Calculations on cubic BaFeO3 (space group Pm-3m) (no spin) with DFT (r2SCAN) (remark: doubtful) yield an electronic density of states near the Fermi level (within about 0.4 eV) of 1.110 states/eV per atom.

Calculations on tetragonal Al2AsN (space group P4/mmm, no. 123) (-1.5% [100] uniaxial strain) with PBE+D3(BJ) yield an electronic density of states near the Fermi level (within about 0.2 eV) of 0.167 states/eV per atom, an average Fermi velocity of 3.984 10⁵ m/s, a strain energy per atom of 1.666 meV/atom and a uniaxial stress (tension positive) of -2.706 GPa.

Calculations on cubic HgCsBr3 (space group Pm-3m, no. 221) (under 0.5 GPa pressure) with PET-OMat-S (machine-learned potential) yield an average volume per atom of 36 Å³/atom. In experiments on HgCsBr3 (Pm-3m) at ambient pressure, the volume is 38.42 Å³/atom (diffraction).

Calculations on NiZnGa4 (space group C2/m) (-0.75% biaxial strain in the (001) plane) with DFT (PBEsol) yield a lattice parameter a of 7.035 Å, a cell parameter along the b axis of 4.041 Å, a length of lattice vector c of 7.215 Å, a calculated density of 6.922 g cm⁻³, a nearest-neighbor distance averaged over all atoms of 2.431 Å and a smallest first-neighbour distance of zinc of 2.546 Å.

Calculations on orthorhombic SnTiSe4 (space group Cmmm, no. 65) with DFT (r2SCAN) yield an electronic density of states near the Fermi level (within about 0.2 eV) of 0.199 states/eV per atom.

With PET-MAD-S 1.6 (machine-learned potential), we obtain for tetragonal VSr2InO6 (space group P4/mmm, no. 123) a Hill-averaged shear modulus G_H of 86.57 GPa, a polycrystalline Young's modulus (Hill) of 218.1 GPa, a C11 of 291.1 GPa, a C12 of 93.17 GPa, a C13 of 77.52 GPa and a C33 of 284.3 GPa.

With hybrid DFT (HSE06), we obtain for wurtzite aluminum antimonide a computed E_g^dir of 1.578 eV. Experimentally, AlSb (F-43m) has a smallest direct gap of 2.3 eV (300 K).

Calculations on trigonal Sn2NiCu (space group P-3m1, no. 164) with revTPSS (remark: doubtful: it includes the strain energy of another functional's geometry) yield a ΔE_f of -0.2 eV per atom.

Calculations on tetragonal TiHfN2 (space group P4/mmm, no. 123) (+2% (001) biaxial strain, out-of-plane dimension fixed) with DFT (PBEsol) (remark: doubtful) yield a strain energy per atom of 17.13 meV/atom.

Calculations on monoclinic MnC2O6 (space group P21/c, no. 14) (+1.2% equibiaxial strain in (001)) with r2SCAN+D3(BJ) yield a lattice parameter a of 4.764 Å, a cell parameter along the b axis of 6.794 Å, a length of lattice vector c of 7.648 Å, a calculated density of 2.388 g cm⁻³, a nearest-neighbor distance averaged over all atoms of 1.351 Å and a smallest first-neighbour distance of oxygen of 1.267 Å.

Calculations on hcp titanium with GFN1-xTB (tight binding) yield a Hill-averaged shear modulus G_H of 55.89 GPa, a polycrystalline Young's modulus (Hill) of 149.4 GPa, a C11 of 242.4 GPa, a C12 of 119.0 GPa, a C13 of 106.1 GPa and a C33 of 227.6 GPa. Experimentally, it has a shear modulus of 46 GPa (ultrasonic pulse-echo), a Young's modulus of 120 GPa (hcp), a C11 of 162 GPa (hcp, single crystal), a C12 of 92 GPa (hcp, single crystal, 298 K), a C13 of 69 GPa (hcp alpha, single crystal, ultrasonic) and a C33 of 181 GPa (hcp).

With PW91, we obtain for 3R-CuYO2 a computed E_g^dir of 2.739 eV.

With DFT (PBEsol), we obtain for Al2Ti5C3 MAX phase (-1% [1-100] uniaxial strain) an electronic density of states near the Fermi level (within about 0.2 eV) of 0.312 states/eV per atom, a strain energy per atom of 1.362 meV/atom and a uniaxial stress (tension positive) of -3.264 GPa.

With DFT (PBEsol), we obtain for β-SbO2 (space group C2/c) (+0.8% uniaxial strain along [001]) an electron effective mass of 0.79 m_0.

Calculations on tetragonal Pb2LuAsS6 (space group P4/mmm, no. 123) with revTPSS yield a computed energy gap of 0.0 eV.

With SCAN, we obtain for hexagonal Ga2TeSe (space group P-6m2, no. 187) an electron effective mass of 0.08 m_0.

Calculations on tetragonal Al5As2Sb3 (space group I-4m2, no. 119) (+1% equibiaxial strain in (001)) with DFT (PBEsol) yield an average volume per atom of 27 Å³/atom.

Calculations on hexagonal NbVS4 (space group P-6m2, no. 187) with DFT (PBEsol) yield a total magnetic moment per atom of 0.2 μB per atom.

Calculations on monoclinic InTi2CN2 (space group Cm, no. 8) (-1% [100] uniaxial strain) with DFT (PBE) yield an average volume per atom of 11 Å³/atom.

With r2SCAN+D3(BJ), we obtain for WTe2 (space group Pmn21) (-1% uniaxial strain along [010]) an average volume per atom of 26 Å³/atom.

With GFN1-xTB (tight binding), we obtain for monoclinic Ge5Si11 (space group Pm, no. 6) (-1% equibiaxial strain in (001)) (remark: doubtful: the gap is so narrow that the bands may be inverted) a hole effective mass (harmonic mean over directions) of 0.254 m_0.

Calculations on Sb8Se3S (space group P3m1) (on the lattice of Bi8Se3S) with PBE+D3(BJ) (remark: doubtful) yield an electronic density of states near the Fermi level (within about 0.4 eV) of 0.468 states/eV per atom.

Calculations on monoclinic ZnMg7O8 (space group P2/m, no. 10) (under 1.5 GPa pressure) with PBE0@PBE yield a computed energy gap of 6.3 eV.

With DFT (PBEsol), we obtain for rocksalt yttrium bismuthide (space group Fm-3m, no. 225) an electronic density of states near the Fermi level (within about 0.2 eV) of 0.153 states/eV per atom, an average Fermi velocity of 7.386 10⁵ m/s, a Hill-averaged shear modulus G_H of 33.73 GPa, a polycrystalline Young's modulus (Hill) of 85.14 GPa, a C11 of 146.8 GPa and a C12 of 16.08 GPa.

With revPBE+D3(BJ)-ATM, we obtain for monoclinic GeSiN2O (space group P21, no. 4) an average volume per atom of 13 Å³/atom.

With DFT (PBE), we obtain for CsCl-type lithium auride an average volume per atom of 15 Å³/atom.

Calculations on monoclinic NbMnCa2O6 (space group P21/c, no. 14) with PBE+U yield a total magnetic moment per atom of 0.4 μB per atom.

Calculations on hexagonal SnZnNa (space group P63/mmc, no. 194) with RPBE yield an electronic density of states near the Fermi level (within about 0.2 eV) of 0.319 states/eV per atom.

Calculations on MnCl3 (space group R3) with rVV10 yield a calculated density of 2.951 g cm⁻³, a nearest-neighbor distance averaged over all atoms of 2.325 Å, a lattice parameter a of 6.115 Å, a length of lattice vector c of 16.82 Å and an average distance from the Mn site to its 6 nearest neighbors of 2.392 Å.

With DFT (PBE), we obtain for orthorhombic TaPbCSn (space group Pmm2, no. 25) (under 10 GPa pressure) an average volume per atom of 19 Å³/atom.

With PBE+D4, we obtain for hexagonal AlBAs2 (space group P-6m2, no. 187) a lowest zone-centre optic mode frequency (negative when imaginary) of -236.1 cm-1.

Calculations on trigonal AlGaInP3 (space group P3m1, no. 156) with mBJ yield an electron effective mass of 0.20 m_0.